{"formula": "trigonal Ga2AlPAs2", "sg": "#156", "case": "+1.2% uniaxial strain along [0001]", "xc": "GW (G₀W₀@LDA)", "calculated minimum direct energy gap [eV]": 1.087}
{"formula": "tetragonal NbNO", "sg": "#109", "case": "-1% uniaxial strain along [110]", "xc": "DFT-r2SCAN", "calculated minimum direct energy gap [eV]": 1.760, "measured": "NbNO (P21/c): optical gap 2.1 eV (at an unstated temperature, on a film)"}
{"formula": "monoclinic ScCu3In2O6", "sg": "#12", "xc": "PBEsol+U", "calculated minimum direct energy gap [eV]": 1.674}
{"formula": "monoclinic TaSbO5", "sg": "#6", "case": "-4.5% biaxial strain in the (001) plane", "xc": "GW (G₀W₀@PBE)", "calculated minimum direct energy gap [eV]": 4.446}
{"formula": "tetragonal tin disulfide", "sg": "#122", "xc": "GW (G₀W₀@PBE)", "calculated minimum direct energy gap [eV]": 3.054, "measured": "SnS2 (P-3m1): smallest direct gap 2.88 eV (optical measurement)"}
{"formula": "orthorhombic CdZn3Se3Te", "sg": "#25", "case": "+3.6% shear strain between [010] and [100]", "xc": "PBE0@PBE", "calculated minimum direct energy gap [eV]": 2.282}
{"formula": "orthorhombic RbKS3", "sg": "#36", "case": "+3% uniaxial strain along [001]", "xc": "HSE06@PBE", "calculated minimum direct energy gap [eV]": 2.424}
{"formula": "rhombohedral InGa2AlO6", "sg": "#146", "case": "-1.5% uniaxial strain along [0001]", "xc": "DFT (LDA)", "calculated minimum direct energy gap [eV]": 2.751}